Formula  Space group  System  Method  Result  experimental value
BaLa2Se3  P-3m1  (10-10) surface, 7.5 Å film  PET-MAD-S 1.6 (machine-learned potential)  surface energy 1.15 J/m^2  -
monoclinic BaAgSbSe₃  P2₁/m  (010) surface, 10.6-Å-thick slab  HLE17  electron affinity 4.37 eV  -
La3Ag3Ga6AlIn2  F222  -  optPBE-vdW  E_f -0.48 eV atom⁻¹  -
tetragonal SrCu₂SiS₄  I4̄2m  (100) surface, 15.3-Å-thick slab  HSE06 hybrid DFT  calculated minimum vertical band gap 2.527 eV  bulk SrCu2SiS4 (P31): smallest direct gap 3.4 eV (powder, diffuse reflectance)